Calculated properties

Experimentally, bulk GaN (P63mc) has a band gap of 3.4 eV (bulk). Calculations on the (101̄0) facet of wurtzite GaN (space group P6₃mc, no. 186) (8.4-Å-thick slab) with HSE06@PBE yield a calculated lowest direct band-gap energy E_dir of 2.707 eV.
Calculations on a free-standing 2D crystal of TeSeO₆ (space group C2, no. 5) (thickness 1 layer) with HSE06@PBE yield a calculated lowest direct band-gap energy E_dir of 4.669 eV.
With HSE06@PBE, we obtain for a thin (100)-oriented layer of InGaAlAs₃ (~8 Å slab cut parallel to {100} of the tetragonal parent structure, with Sb occupying the outermost As sites) a calculated lowest direct band-gap energy E_dir of 1.104 eV.
In experiments on bulk Si (Fd-3m), the smallest direct gap is 3.5 eV (single crystal, approximate). Calculations on the (110) surface of diamond cubic Si (space group Fd-3m) (13.6 Å film, hydrogen-capped) with hybrid DFT (HSE06) yield a calculated lowest direct band-gap energy E_dir of 1.580 eV.
Calculations on the (311) facet of strontiofluorite (SrF₂) (10.6-Å-thick slab) with PW91 yield a calculated lowest direct band-gap energy E_dir of 5.319 eV.
In the lab, GaAlO3 (alloy, R-3c) shows a band gap of 6.45 eV (film, XPS energy-loss onset). With HSE06@PBE, we obtain for the (100) surface of beta-GaAlO3 (space group C2/m) (5.9 Å film) a calculated lowest direct band-gap energy E_dir of 4.704 eV.
Experiment gives bulk Al2O3 (α, R-3c) a band gap of 8.8 eV (300 K). With PBE0@PBE, we obtain for the (0001) surface of α-Al2O3 (space group R-3c) (4.4 Å film) a calculated lowest direct band-gap energy E_dir of 5.792 eV.
Experiment gives CdI2 (P63mc) a smallest direct gap of 3.8 eV (at an unstated temperature, by optical reflectivity, on a single crystal). Calculations on a free-standing 2D crystal of 4H-CdI₂ (space group P6₃mc, no. 186) (thickness 1 layer) with DFT (LDA) yield a calculated lowest direct band-gap energy E_dir of 2.647 eV.